Ti6SeS5 (P-6m2, hexagonal) by PET-OMat-S (machine-learned potential) (remark: without LO-TO splitting) => maximum zone-center phonon frequency (no LO-TO splitting) 374 cm⁻¹
ZrTiSn2S8 (P2/m, monoclinic) by PBE+D3(BJ) => cell length a 6.324 angstrom, lattice parameter b 3.583 angstrom, c 11.27 angstrom, D_calc 4.118 g/cm³, mean nearest-neighbor separation 2.511 angstrom, conventional unit cell angle β 91.59 degrees
Sr2ScReO6 (Fm-3m), +1.5% biaxial strain in the (001) plane by SevenNet-l3i5 (machine-learned potential) => atomic volume 13.6 Å³ per atom
cubic perovskite BaMoO3 (Pm-3m) by GGA-PBE => polycrystalline Poisson's ratio ν (Hill average) 0.275, longitudinal wave velocity of the polycrystalline aggregate 6.574 km/s, speed of sound (shear waves, polycrystal) 3.665 km/s, elastic Debye temperature θ_D 511.0 K
YAl4GaN6 (P3m1) by GGA-PBEsol => hole conductivity effective mass (directional harmonic mean) 0.853 m₀
TiTaMoSi6 (P2, monoclinic) by PET-MAD-S 1.6 (machine-learned potential) => lowest zone-center optical phonon frequency (negative if imaginary) 151.9 cm⁻¹
La2FeAlO6 (P4/mmm) by GGA-PBEsol (remark: doubtful) => largest local magnetic moment (spin contribution) 2.033 μB
Zn2Ge (Fd-3m) by GGA-PBEsol => D_calc 6.985 g/cm³, mean nearest-neighbor separation 2.724 angstrom, cell length a 7.286 angstrom, mean distance d_avg of the 6 nearest atoms from the Zn site 2.576 angstrom
Zn7S4Se3 (R3m, rhombohedral), +0.75% equibiaxial strain in (0001) by Stillinger-Weber (force field) => atomic volume 21.3 Å³ per atom
cubic Laves phase Au2Pb, +1% equibiaxial strain in (001) by EAM (force field) (remark: without LO-TO splitting) => maximum zone-center phonon frequency (no LO-TO splitting) 125 cm⁻¹
vacancy-ordered double perovskite Rb2SnCl6 (Fm-3m) by GGA-PBEsol => atomic volume 28.6 Å³ per atom; vs experiment: volume = 28.94 Å³/atom (diffraction)
SrCuOS (Pmmm, orthorhombic) by GGA-PBE (remark: doubtful) => DOS within ~0.2 eV of E_F 0.314 states/eV per atom
Sc5AlN6 (R32, rhombohedral) by r²SCAN => effective mass of electrons 0.47 m₀
K2La2Si3O10 (I4/mmm, tetragonal) by PBE0 => calculated energy band gap 5.06 eV
HgGaSSe (P-6m2, hexagonal) by r²SCAN+D3(BJ) (remark: doubtful: the gap is so narrow that the bands may be inverted) => effective mass of electrons 0.07 m₀
NaInO2 (R-3m, rhombohedral), +1.6% equibiaxial strain in (0001) by GGA-PBE => perpendicular strain ε_⊥ along the (0001) normal -0.891 %
BaSi2 (P6/mmm, hexagonal), under an applied pressure of 2 GPa by GGA-PBE (remark: without LO-TO splitting) => maximum zone-center phonon frequency (no LO-TO splitting) 433 cm⁻¹; vs experiment: BaSi2 (orthorhombic, Pnma): highest zone-centre phonon = 486 cm⁻¹ (film, Raman microscopy)
ScGa2AlO6 (R3, rhombohedral), -1.5% equibiaxial strain in (0001) by GGA-PBEsol => lowest zone-center optical phonon frequency (negative if imaginary) 175.8 cm⁻¹, average high-frequency dielectric constant 4.189, mean long-wavelength refractive index 2.047, optical birefringence (extraordinary minus ordinary) -0.039
InAl2GaO6 (R3, rhombohedral) by GGA-PBEsol => lowest zone-center optical phonon frequency (negative if imaginary) 164.5 cm⁻¹
Al2SeS (P-6m2), +0.8% biaxial strain in the (0001) plane by PBEsol0 => calculated energy band gap 2.58 eV
BiRuO3 (R3c, rhombohedral) by GGA-PBE => DOS within ~0.2 eV of E_F 0.696 states/eV per atom
Pb2ZrTiO6 (Pmm2, orthorhombic), uniaxially strained by -1.5% along [100] by GGA-PBEsol => cell length a 3.947 angstrom, lattice parameter b 7.942 angstrom, c 4.327 angstrom, D_calc 7.950 g/cm³, mean nearest-neighbor separation 2.030 angstrom, shortest Zr nearest-neighbour distance 1.957 angstrom
WMoS2Se2 (Pm, monoclinic), +2% equibiaxial strain in (001) by rev-vdW-DF2 => effective mass of electrons 0.72 m₀
YMoSe3 (P3m1, trigonal), uniaxially strained by +1.5% along [11-20] by PBE+D3(BJ) => DOS within ~0.2 eV of E_F 0.506 states/eV per atom, spin polarization near E_F -1.08 %, largest local magnetic moment (spin contribution) 1.098 μB, strain energy per atom 0.859 meV per atom, tension-positive uniaxial stress 0.635 GPa